Calculated properties

Al₂YLaO₆ [P3̄m1, trigonal] by MACE-MPA-0+D3(BJ) (machine-learned potential) -> shear modulus (VRH average) 50.69 GPa, VRH Young's modulus 137.0 GPa, elastic stiffness c11 169.7 GPa, elastic stiffness c12 129.4 GPa, elastic stiffness c13 138.2 GPa, elastic stiffness c33 279.8 GPa
Ti₅CN₄ [I4/m, tetragonal] by MACE-MPA-0 (machine-learned potential) -> shear modulus (VRH average) 196.2 GPa, VRH Young's modulus 474.9 GPa, elastic stiffness c11 550.9 GPa, elastic stiffness c12 141.6 GPa, elastic stiffness c13 121.7 GPa, elastic stiffness c33 588.6 GPa [observed: Ti5CN4 (alloy, Fm-3m): Young's modulus 451 GPa (298 K, sound velocity)]
phenacite-type Ge₃N₄ by PBE -> shear modulus (VRH average) 78.85 GPa, VRH Young's modulus 205.5 GPa, elastic stiffness c11 281.4 GPa, elastic stiffness c12 143.4 GPa, elastic stiffness c13 84.05 GPa [observed: Ge3N4 (γ, spinel, Fd-3m): shear modulus 141 GPa (nanoindentation)]
W2MoSi6 [C222] by PET-OMAD-S+D3(BJ) (machine-learned potential) -> shear modulus (VRH average) 149.4 GPa, VRH Young's modulus 367.7 GPa, isotropic Poisson ratio (VRH) 0.231, polycrystalline longitudinal sound velocity 6.863 km s⁻¹, polycrystalline shear wave velocity 4.061 km s⁻¹, θ_D from the mean sound velocity 571.4 K
Al₈P₅As₃ [Pm, monoclinic] by GFN1-xTB (tight binding) -> shear modulus (VRH average) 34.28 GPa, VRH Young's modulus 88.21 GPa
Sn₂CGe [P4̄m2, tetragonal] by PET-OMat-S (machine-learned potential) -> shear modulus (VRH average) 31.76 GPa, VRH Young's modulus 82.06 GPa, elastic stiffness c11 104.0 GPa, elastic stiffness c12 47.48 GPa, elastic stiffness c13 49.53 GPa, elastic stiffness c33 91.49 GPa
PdAgCo₂ [P2/m, monoclinic] by PET-OMat-S (machine-learned potential) -> shear modulus (VRH average) 57.62 GPa, VRH Young's modulus 152.9 GPa, isotropic Poisson ratio (VRH) 0.327, polycrystalline longitudinal sound velocity 4.751 km s⁻¹, polycrystalline shear wave velocity 2.410 km s⁻¹, θ_D from the mean sound velocity 334.5 K
CsCl-type RbI by PET-OMAD-S (machine-learned potential) -> shear modulus (VRH average) 7.09 GPa, VRH Young's modulus 18.02 GPa, elastic stiffness c11 27.74 GPa, elastic stiffness c12 5.70 GPa, elastic stiffness c44 5.24 GPa, isotropic Poisson ratio (VRH) 0.270 [observed: RbI (Fm-3m): shear modulus 5.03 GPa; RbI (NaCl structure, Fm-3m): Young's modulus 13.04 GPa (polycrystal, 298 K, Voigt-Reuss-Hill average of single-crystal constants, from single-crystal elastic constants); RbI (rock salt, Fm-3m): Poisson's ratio 0.298 (300 K, Hill average of measured single-crystal constants, ultrasonic pulse)]
Li2TaNbS6 [Pmc21] by MACE-MPA-0 (machine-learned potential) -> shear modulus (VRH average) 16.02 GPa, VRH Young's modulus 40.76 GPa
Ca₂GeO₄ [P2₁/c, monoclinic] by PBEsol -> shear modulus (VRH average) 34.80 GPa, VRH Young's modulus 90.26 GPa, isotropic Poisson ratio (VRH) 0.297, polycrystalline longitudinal sound velocity 5.754 km s⁻¹, polycrystalline shear wave velocity 3.092 km s⁻¹
Cu by PBEsol (remark: doubtful) -> shear modulus (VRH average) 61.72 GPa, VRH Young's modulus 166.0 GPa, elastic stiffness c11 220.6 GPa, elastic stiffness c12 157.5 GPa, elastic stiffness c44 96.52 GPa, isotropic Poisson ratio (VRH) 0.345 [observed: shear modulus 45.5 GPa (polycrystal, 291 K, worked, oscillation method), Young's modulus 120 GPa (fcc), C11 168.4 GPa (cubic, single crystal, 298 K), C12 121.4 GPa (A1, single crystal, 298 K, adiabatic), C44 75.6 GPa (single crystal, 293 K, adiabatic), Poisson's ratio 0.34 (fcc, 293 K)]
A-type Lu₂O₃ [P3̄m1, trigonal] by PBEsol (remark: doubtful) -> shear modulus (VRH average) 48.17 GPa, VRH Young's modulus 131.6 GPa, elastic stiffness c11 273.1 GPa [observed: Lu2O3 (Ia-3): Young's modulus 204 GPa (powder, sonic resonance); Lu2O3 (Mn2O3 type, Ia-3): shear modulus 69.31 GPa (polycrystal, 293 K, 96% dense, resonance)]
CsScF4 [I-4m2] by SevenNet-l3i5 (machine-learned potential) -> shear modulus (VRH average) 5.96 GPa, VRH Young's modulus 15.50 GPa, elastic stiffness c11 26.18 GPa, elastic stiffness c12 9.79 GPa, elastic stiffness c13 6.70 GPa, elastic stiffness c33 19.98 GPa
Al₄PN₃ [P4̄3m, cubic] by PET-MAD-S 1.6 (machine-learned potential) -> shear modulus (VRH average) 101.1 GPa, VRH Young's modulus 253.0 GPa, elastic stiffness c11 256.4 GPa, elastic stiffness c12 125.7 GPa, elastic stiffness c44 135.5 GPa, isotropic Poisson ratio (VRH) 0.251
3R-WS₂ by PBE+D3(BJ) -> shear modulus (VRH average) 48.86 GPa, VRH Young's modulus 117.5 GPa, elastic stiffness c11 255.1 GPa, elastic stiffness c12 55.00 GPa, elastic stiffness c13 15.14 GPa [observed: WS2 (P63/mmc): Young's modulus 302.4 GPa (monolayer)]
Al₂MgS₂Se₂ [I4₁md, tetragonal] by PET-OMAD-S (machine-learned potential) -> shear modulus (VRH average) 23.61 GPa, VRH Young's modulus 63.93 GPa, elastic stiffness c11 104.5 GPa, elastic stiffness c12 51.72 GPa, elastic stiffness c13 62.74 GPa, elastic stiffness c33 91.70 GPa
CuAu-type GaInAs₂ by PBE+D3 (remark: doubtful: the k-mesh, or the interpolation on it, may be too coarse) -> shear modulus (VRH average) 30.17 GPa, VRH Young's modulus 77.03 GPa, elastic stiffness c11 101.5 GPa, elastic stiffness c12 26.33 GPa, isotropic Poisson ratio (VRH) 0.276, calculated Vickers hardness (empirical relation) 4.556 GPa
SnLa₂PbO₆ [R3, rhombohedral] by SevenNet-l3i5 (machine-learned potential) -> shear modulus (VRH average) 31.78 GPa, VRH Young's modulus 85.57 GPa, elastic stiffness c11 173.2 GPa, elastic stiffness c12 105.8 GPa, elastic stiffness c13 69.36 GPa, elastic stiffness c33 86.67 GPa
PCl₃ [P6₃, hexagonal] by SevenNet-l3i5+D3(BJ) (machine-learned potential) -> shear modulus (VRH average) 2.57 GPa, VRH Young's modulus 6.76 GPa, elastic stiffness c11 11.27 GPa, elastic stiffness c12 4.68 GPa, elastic stiffness c13 5.01 GPa, elastic stiffness c33 6.13 GPa
Sr₄ICl₇ [Pm, monoclinic] by PET-OMat-S (machine-learned potential) -> shear modulus (VRH average) 10.67 GPa, VRH Young's modulus 27.86 GPa, isotropic Poisson ratio (VRH) 0.305, polycrystalline longitudinal sound velocity 3.267 km s⁻¹, polycrystalline shear wave velocity 1.730 km s⁻¹, θ_D from the mean sound velocity 189.2 K
Mg3GeO4 [Cmmm] by PBE+D3(BJ) -> shear modulus (VRH average) 88.74 GPa, VRH Young's modulus 219.8 GPa
AlAuSe₂ [P3m1, trigonal] by MACE-MPA-0 (machine-learned potential) -> shear modulus (VRH average) 7.34 GPa, VRH Young's modulus 20.95 GPa, elastic stiffness c11 51.25 GPa, elastic stiffness c12 37.01 GPa, elastic stiffness c13 47.96 GPa, elastic stiffness c33 91.03 GPa
Al3Ga2P4As [R3m] by PET-MAD-S 1.6 (machine-learned potential) -> shear modulus (VRH average) 46.25 GPa, VRH Young's modulus 115.5 GPa, elastic stiffness c11 146.6 GPa, elastic stiffness c12 45.95 GPa, elastic stiffness c13 36.56 GPa, elastic stiffness c33 158.5 GPa
CaSrZr2O6 [Cmmm] by rigid-ion Morse (force field) -> shear modulus (VRH average) 98.66 GPa, VRH Young's modulus 247.9 GPa, isotropic Poisson ratio (VRH) 0.257, polycrystalline longitudinal sound velocity 7.834 km s⁻¹, polycrystalline shear wave velocity 4.483 km s⁻¹, θ_D from the mean sound velocity 619.2 K
Al₂Ga₄P₃As₃ [Pm, monoclinic] by PET-OMat-S (machine-learned potential) -> shear modulus (VRH average) 43.16 GPa, VRH Young's modulus 107.1 GPa, isotropic Poisson ratio (VRH) 0.241, calculated Vickers hardness (empirical relation) 6.517 GPa, polycrystalline longitudinal sound velocity 5.586 km s⁻¹, polycrystalline shear wave velocity 3.264 km s⁻¹
Sn₃N₄ [I4̄3d, cubic] by PET-OMat-S+D3(BJ) (machine-learned potential) -> shear modulus (VRH average) 31.19 GPa, VRH Young's modulus 81.56 GPa, elastic stiffness c11 80.99 GPa, elastic stiffness c12 65.34 GPa, elastic stiffness c44 70.80 GPa [observed: Sn3N4 (γ, spinel, Fd-3m): shear modulus 64 GPa (nanoindentation)]
Al2AsSb [P3m1] by LDA+SOC -> shear modulus (VRH average) 33.34 GPa, VRH Young's modulus 85.14 GPa, elastic stiffness c11 112.1 GPa, elastic stiffness c12 43.27 GPa, elastic stiffness c13 32.24 GPa, elastic stiffness c33 132.8 GPa
Ba2TiRuO6 [P4/mmm] by MACE-MPA-0 (machine-learned potential) -> shear modulus (VRH average) 79.53 GPa, VRH Young's modulus 205.1 GPa, elastic stiffness c11 249.4 GPa, elastic stiffness c12 121.3 GPa, elastic stiffness c13 120.0 GPa, elastic stiffness c33 242.0 GPa
SnSi₂ [P3m1, trigonal] by GFN1-xTB (tight binding) -> shear modulus (VRH average) 30.25 GPa, VRH Young's modulus 78.86 GPa, elastic stiffness c11 107.9 GPa, elastic stiffness c12 42.59 GPa, elastic stiffness c13 42.29 GPa, elastic stiffness c33 135.1 GPa
LiY₆Ca [P6̄m2, hexagonal] by PET-MAD-S 1.6 (machine-learned potential) -> shear modulus (VRH average) 13.87 GPa, VRH Young's modulus 36.19 GPa, elastic stiffness c11 51.35 GPa, elastic stiffness c12 25.47 GPa, elastic stiffness c13 16.32 GPa, elastic stiffness c33 58.42 GPa
Al₂Ru [I4/mmm, tetragonal] by PBEsol -> shear modulus (VRH average) 127.0 GPa, VRH Young's modulus 308.0 GPa, elastic stiffness c11 306.0 GPa, elastic stiffness c12 120.5 GPa, elastic stiffness c13 118.0 GPa, elastic stiffness c33 284.7 GPa
In2GaN2As [Imm2] by PBE+D3(BJ) (remark: doubtful) -> shear modulus (VRH average) 46.30 GPa, VRH Young's modulus 120.6 GPa, isotropic Poisson ratio (VRH) 0.303, calculated Vickers hardness (empirical relation) 6.992 GPa, polycrystalline longitudinal sound velocity 5.125 km s⁻¹, polycrystalline shear wave velocity 2.727 km s⁻¹